[GW (G₀W₀@PBE)] A-type lanthanum sesquioxide: computed band gap = 5.37 eV [measured: band gap = 5.4 eV (single crystal, optical absorption edge)]
[r2SCAN+D3(BJ)] trigonal elemental selenium (P3_221), P = 1.5 GPa: computed band gap = 0.87 eV [measured: Se (grey (trigonal), P3121) at ambient pressure: band gap = 1.8 eV]
[r2SCAN+D3(BJ)+SOC] zinc telluride (ZnTe): computed band gap = 1.61 eV [measured: band gap = 2.39 eV (2 K)]
[HSE06@PBE] ordered MoSe0.5S1.5, 2D form, uniaxial strain εxx = -2.4%, x ∥ shortest lattice vector: computed band gap = 2.30 eV
[revPBE] VRe2Sn (Ama2): computed band gap = 0.00 eV
[r2SCAN] ordered AlAs0.875Sb0.125 (Pm), +2% equibiaxial strain in (001): computed band gap = 1.61 eV
[HSE06@PBE] ordered InP0.75As0.25 (Amm2), ε_[001] = -2%, uniaxial: computed band gap = 0.99 eV
[r2SCAN] NiCo2Si6 (I4/mmm), +2% equibiaxial strain in (001): computed band gap = 0.00 eV